Computed values

Co2GePt2Si in #187 (4 GPa) was studied in GGA-PBE, where its calculated band gap equals 0.00 eV.
WMo3S8 in Pmm2 was studied in rev-vdW-DF2 (remark: doubtful), where its mean electron effective mass equals 0.71 electron masses.
Within GGA-PBEsol, a sheet of O3Tl4 (under an in-plane biaxial strain of +1%) is found to have a calculated smallest direct gap of 1.208 eV.
MoSnTe4 in #156 was studied in vdW-DF-C09, where its volume equals 27.6 Å³ per atom.
Within rigid-ion Morse (force field), Mg4O7Zn3 in #12 (C2/m-ordered, unlike-pair fraction 52%) is found to have a lowest optical phonon at the zone centre (negative if imaginary) of 135.7 cm⁻¹.
AlFe3O6 in R3 was studied in PET-OMat-S (machine-learned potential), where its lowest optical phonon at the zone centre (negative if imaginary) equals 178.3 cm⁻¹.
Within GGA-PBE, PbCd4Se5 in Imm2 (-0.75% biaxial strain in the (010) plane) is found to have a volume of 31.6 Å³ per atom.
Within GGA-PBE, rutile vanadium dioxide is found to have a density of states within about 0.2 eV of the Fermi level of 0.483 states/eV per atom, a spin polarisation near the Fermi level of 90.91 % and a largest spin moment on one atom of 0.914 μB.
hcp elemental silver was studied in r²SCAN, where its volume equals 17.4 Å³ per atom. Experiment gives it a volume of 17.81 Å³/atom (diffraction).
Cd2Ge2I3N3 in #146 was studied in SevenNet-0 (machine-learned potential), where its volume equals 26.1 Å³ per atom.
Within r²SCAN, BiAsO4 in P21/c is found to have a volume of 13.5 Å³ per atom. Measurements on BiAsO4 (P21/c) find a volume of 13.35 Å³/atom (diffraction).
CSi2 in #74 was studied in GGA-PBEsol, where its density of states within about 0.2 eV of the Fermi level equals 0.292 states/eV per atom.
Within r²SCAN, AsIrPPb in #156 (under biaxial strain of +2% in the (0001) plane) is found to have a density of states within about 0.2 eV of the Fermi level of 0.408 states/eV per atom, a mean Fermi velocity of 6.364 10⁵ m/s, an energy relative to the unstrained cell of 10.10 meV/atom and a mean in-plane stress, positive in tension of 3.166 GPa.
Within LAK, GaAl2 in I4/mmm is found to have a mean Fermi velocity of 14.05 10⁵ m/s.
Within MACE-MPA-0 (machine-learned potential), N3Nb2Zr in #164 is found to have a formation energy of -1.30 eV per atom.
Within GGA-PBEsol, Ge3N4 in I-43d (+2.4% uniaxial strain along [110]) is found to have a volume of 11.4 Å³ per atom.
O5SbTa in #38 was studied in GGA-PBE, where its mean electron effective mass equals 0.50 electron masses.
Within r²SCAN, Ga3N6Sc2Y in #8 (at the lattice parameters of YSc2In3N6) is found to have a mean electron effective mass of 0.23 electron masses.
Within PBE+D3(BJ), ordered Sb2Se1.5Te1.5 in #31 (under biaxial strain of -1% in the (010) plane) is found to have an energy relative to the unstrained cell of 1.398 meV/atom and a mean in-plane stress, positive in tension of -0.761 GPa.
Within GGA-PBE, Mg3Zr in #221 (at the lattice parameters of ZrCd3) is found to have a density of states within about 0.2 eV of the Fermi level of 0.928 states/eV per atom and a mean Fermi velocity of 3.451 10⁵ m/s.
Within DFT-LDA, CuAu-type In0.5Ga0.5As (+1.6% (001) biaxial strain, out-of-plane dimension fixed) (remark: without LO-TO splitting) is found to have a highest zone-center phonon frequency of 235 cm⁻¹.
Within PET-OMat-S (machine-learned potential), Co3FeS8 in #148 (under biaxial strain of -2% in the (0001) plane) is found to have a volume of 13.3 Å³ per atom.
Within GGA-PBE, a sheet of B2InN3 (uniaxially strained in-plane by +1.5%, normal to a shortest lattice vector) is found to have an electron affinity of 2.08 eV.
Br2CaIRb in #51 was studied in DFT-LDA, where its calculated band gap equals 3.17 eV.
N4NbTi2V in #12 (under biaxial strain of +1.6% in the (100) plane) was studied in GFN1-xTB (tight binding), where its volume equals 8.4 Å³ per atom.
Within r²SCAN, AuSbSn8 in #21 is found to have a lattice constant a of 6.518 Å, a lattice constant b of 12.53 Å, a lattice constant c of 6.748 Å, a density of 7.643 g/cm³, a mean distance to the nearest neighbour of 2.934 Å and a shortest distance from Au to its first shell of neighbours of 2.889 Å.
AgLaSeTe in #14 was studied in GGA-PBE, where its density equals 6.932 g/cm³, its mean distance to the nearest neighbour equals 2.784 Å, its lattice constant a equals 6.827 Å, its lattice constant b equals 8.019 Å, its lattice constant c equals 7.965 Å and its β of the conventional cell equals 94.94 °.
barium antimonate in #162 (under biaxial strain of -2.4% in the (11-20) plane) was studied in GGA-PBEsol, where its lowest optical phonon at the zone centre (negative if imaginary) equals 97.72 cm⁻¹, its mean electronic relative permittivity equals 3.529 and its long-wavelength refractive index (mean over directions) equals 1.879.
A sheet of Mo2SeS3 (+1.6% biaxial strain in its plane) was studied in DFT-LDA, where its mean distance to the nearest neighbour equals 2.403 Å, its height between the outermost atoms equals 3.219 Å, its shortest distance from Mo to its first shell of neighbours equals 2.378 Å and its longest distance from Mo to its first shell of neighbours equals 2.509 Å.
Cd2BeSSe2 in I-4m2 was studied in PBE0, where its calculated band gap equals 2.82 eV.
Within GGA-PBE, kappa-carbide AlCCo3 is found to have a shear modulus (Hill average) of 115.6 GPa, a Young's modulus (Hill average) of 297.7 GPa, an elastic constant C11 of 454.4 GPa, an elastic constant C12 of 123.6 GPa, an elastic constant C44 of 90.63 GPa and a Poisson's ratio (Hill average) of 0.288.
FeTe4Ti in #10 was studied in r2SCAN+rVV10, where its density of states within about 0.4 eV of the Fermi level equals 0.628 states/eV per atom and its largest spin moment on one atom equals 2.740 μB.